First-principles data

GGA-PBEsol gives CaRuO3 in Pnma (-1.6% uniaxial strain along [100]) an a-axis length of 5.447 Å, a unit-cell parameter b of 7.620 Å, a c-axis length of 5.327 Å, a crystal density of 5.682 g/cm^3, an avg. NN distance r_NN of 2.034 Å and a minimum first-shell distance around Ca of 2.267 Å. Experiment gives CaRuO3 (Pnma) a = 5.534, b = 7.662, c = 5.356 Å (synchrotron powder X-ray diffraction, on the paper's own axes).

GGA-PBE predicts that ordered Sn0.5Ge0.25Si0.25 in C2/m, no. 12 (+1.5% biaxial strain in the (100) plane) has an a-axis length of 14.12 Å, a unit-cell parameter b of 4.377 Å, a c-axis length of 7.712 Å, a crystal density of 4.786 g/cm^3, an avg. NN distance r_NN of 2.569 Å and a minimum first-shell distance around Sn of 2.668 Å.